Computed values

We ran r²SCAN on Zn6Te5S (P31m) and found that its unit-cell edge length a is 7.323 Å, its c lattice constant is 6.954 Å, its theoretical density is 5.463 g/cm³ and its avg. NN distance r$_{NN}$ is 2.518 Å.
When monoclinic ordered Ge$_{0.5625}$Si$_{0.4375}$ (Pm) is calculated with GGA-PBEsol, the unit-cell edge length a is 6.787 Å, the lattice parameter b is 3.927 Å, the c lattice constant is 12.87 Å, the theoretical density is 4.116 g/cm³, the avg. NN distance r$_{NN}$ is 2.385 Å and the β angle of the conventional unit cell is 90.02 degrees.
When unstrained SnO2 (cassiterite, P42/mnm) is measured, a = 4.754 Å and the density is 6.99 g/cm³ (gem-quality mineral). When rutile SnO$_2$ (P4$_2$/mnm) (uniaxial [001] strain of +0.75%) is calculated with GGA-PBE, the unit-cell edge length a is 4.819 Å, the c lattice constant is 3.267 Å, the theoretical density is 6.598 g/cm³, the avg. NN distance r$_{NN}$ is 2.090 Å, the smallest first-neighbour distance of oxygen is 2.090 Å and the maximum first-shell O–neighbour separation r$_{max}$ is 2.098 Å.
We ran GGA-PBEsol on orthorhombic ZnMnTe$_2$ (Pmmm) and found that its unit-cell edge length a is 3.966 Å, its lattice parameter b is 3.985 Å, its c lattice constant is 5.673 Å, its theoretical density is 6.956 g/cm³, its avg. NN distance r$_{NN}$ is 2.811 Å and its smallest first-neighbour distance of zinc is 2.811 Å.
When orthorhombic CaZrRh$_2$In$_{10}$ (Pmmm) (uniaxial [001] strain of -2.4%) is calculated with GGA-PBE, the unit-cell edge length a is 4.672 Å, the lattice parameter b is 7.500 Å, the c lattice constant is 9.102 Å, the theoretical density is 7.734 g/cm³, the avg. NN distance r$_{NN}$ is 2.872 Å and the smallest first-neighbour distance of rhodium is 2.727 Å.
Measurements on InI (Cmcm) find a = 4.763, b = 12.781, c = 4.909 Å (diffraction, on the paper's own axes) and a density of 5.31 g/cm³ (orthorhombic, 298 K). When orthorhombic InI (Cmcm) is calculated with r²SCAN, the unit-cell edge length a is 4.880 Å, the lattice parameter b is 12.89 Å, the c lattice constant is 4.817 Å, the theoretical density is 5.299 g/cm³ and the avg. NN distance r$_{NN}$ is 3.222 Å.
In the lab, unstrained NaF (cubic, Fm-3m) shows a density of 2.804 g/cm³ (single crystal, 300 K). In the lab, unstrained NaF (rocksalt, Fm-3m) shows a = 4.61 Å. When villiaumite (NaF) (biaxial ε$_∥$ = +0.75%, (111) plane) is calculated with GGA-PBEsol, the unit-cell edge length a is 4.643 Å, the theoretical density is 2.787 g/cm³, the avg. NN distance r$_{NN}$ is 2.321 Å, the smallest first-neighbour distance of sodium is 2.321 Å, the maximum first-shell Na–neighbour separation r$_{max}$ is 2.321 Å and the relative change in the (111) interplanar spacing is -0.540 %.
When monoclinic ZrPt$_3$Si$_3$Ge (Pm) (biaxial ε$_∥$ = -1%, (001) plane) is calculated with GGA-PBEsol, the unit-cell edge length a is 5.601 Å, the lattice parameter b is 3.788 Å, the c lattice constant is 6.018 Å, the theoretical density is 11.03 g/cm³, the avg. NN distance r$_{NN}$ is 2.473 Å and the smallest first-neighbour distance of zirconium is 2.620 Å.
When rhombohedral SnSSe (R3m) is calculated with GGA-PBE, the unit-cell edge length a is 7.648 Å, the c lattice constant is 18.69 Å, the theoretical density is 4.835 g/cm³ and the avg. NN distance r$_{NN}$ is 2.654 Å.
When unstrained Sr2NCl (R-3m) is measured, a = 3.889, c = 20.898 Å (diffraction). When Sr2NCl (R-3m) (-4.5% biaxial strain in the (0001) plane) is calculated with GGA-PBE, the unit-cell edge length a is 3.739 Å, the c lattice constant is 21.88 Å, the theoretical density is 4.226 g/cm³, the avg. NN distance r$_{NN}$ is 2.706 Å, the smallest first-neighbour distance of nitrogen is 2.566 Å and the maximum first-shell N–neighbour separation r$_{max}$ is 2.566 Å.
We ran PBE+D3(BJ) on monoclinic AuScI$_4$ (C2/m) (P = 3 GPa) and found that its unit-cell edge length a is 13.02 Å, its lattice parameter b is 4.041 Å, its c lattice constant is 7.084 Å, its theoretical density is 6.761 g/cm³ and its avg. NN distance r$_{NN}$ is 2.865 Å.
We ran GGA-PBEsol on Fe3PtNi4 (R-3m) and found that its unit-cell edge length a is 5.044 Å, its c lattice constant is 12.42 Å, its theoretical density is 10.87 g/cm³, its avg. NN distance r$_{NN}$ is 2.522 Å, its smallest first-neighbour distance of iron is 2.522 Å and its maximum first-shell Fe–neighbour separation r$_{max}$ is 2.531 Å.
We ran GGA-PBEsol on trigonal InGaAlN$_3$ (P3m1) and found that its unit-cell edge length a is 3.259 Å, its c lattice constant is 8.082 Å, its theoretical density is 5.665 g/cm³, its avg. NN distance r$_{NN}$ is 1.949 Å, its smallest first-neighbour distance of gallium is 1.952 Å and its maximum first-shell Ga–neighbour separation r$_{max}$ is 1.985 Å.
We ran GGA-PBE on tetragonal ordered Sc$_{0.5}$Ga$_{0.5}$N (P4/mmm) (uniaxial [110] strain of -0.8%) and found that its unit-cell edge length a is 3.106 Å, its c lattice constant is 4.455 Å, its theoretical density is 5.512 g/cm³, its avg. NN distance r$_{NN}$ is 2.185 Å, its smallest first-neighbour distance of scandium is 2.185 Å and its maximum first-shell Sc–neighbour separation r$_{max}$ is 2.228 Å.
When monoclinic ordered Si$_{1.5}$Ge$_{0.5}$C (Pm) is calculated with GGA-PBE, the unit-cell edge length a is 6.014 Å, the lattice parameter b is 3.273 Å, the c lattice constant is 8.232 Å, the theoretical density is 3.707 g/cm³, the avg. NN distance r$_{NN}$ is 1.980 Å and the β angle of the conventional unit cell is 90.03 degrees.
We ran GGA-PBE on hexagonal AuPbO$_2$ (P6$_3$/mmc) and found that its unit-cell edge length a is 3.765 Å, its c lattice constant is 12.42 Å, its theoretical density is 9.502 g/cm³ and its avg. NN distance r$_{NN}$ is 2.101 Å.